{"compound": "Hf2S2SeTe", "system": "sheet", "method": "GGA-PBE", "length of lattice vector a [Å]": 3.750, "cell length b [Å]": 6.500, "avg. NN distance r_NN [Å]": 2.626, "vertical height h between the lowest and highest atoms [Å]": 3.272, "average distance from Hf to its 6 nearest neighbors [Å]": 2.672}
{"compound": "3C-GaP", "system": "(110) face, 9.6 Å thin film", "method": "HSE06@PBE", "E_vac − E_CBM [eV]": 4.2, "experimental value": "electron affinity 3.74 eV ((110) face, photoemission ionisation energy less the band gap)"}
{"compound": "monoclinic SnGeO4", "space_group": "#14", "system": "(010) face, 5.0 Å thin film", "method": "PBE0@PBE", "ionization potential (IP) [eV]": 9.3}
{"compound": "tetragonal SbOBr", "space_group": "#129", "system": "neutral bromine vacancy, cell size N_atoms = 24", "method": "r²SCANh", "remark": "doubtful: the k-mesh, or the interpolation on it, may be too coarse", "calculated widest gap in the density of states around E_F [eV]": 1.916, "total spin magnetic moment of the cell [Bohr magnetons]": 0.250, "highest spin magnetic moment among all atomic sites [Bohr magnetons]": 0.016}